First-principles data

crystal & space group & method & V/N [Å^3/atom] & measured \\
\hline
TaLaO$_4$ & P4/nbm & HSE06 hybrid DFT & 13.9 & TaLaO4 (Cmc21): volume 13.63 Å³/atom (diffraction) \\
Sc6Ir7Ga16 & Fm-3m & r2SCAN meta-GGA & 16.2 & - \\
Ca$_2$Sr$_2$NF$_5$ & Immm & r2SCAN+rVV10 & 16.2 & - \\
GaTa$_2$C MAX phase & P6$_3$/mmc & DFT (PBEsol) & 14.0 & - \\
Al$_2$Ta$_3$C & P4$_1$32 & r2SCAN meta-GGA & 14.6 & - \\
Mn$_2$BaP$_2$ & I4/mmm & r2SCAN meta-GGA & 21.3 & volume 21.29 Å³/atom (diffraction) \\
AlIrSc & Pnma & r2SCAN meta-GGA & 17.0 & - \\
orthorhombic As$_2$O$_5$ & - & r2SCAN meta-GGA & 12.2 & volume 12.07 Å³/atom (diffraction) \\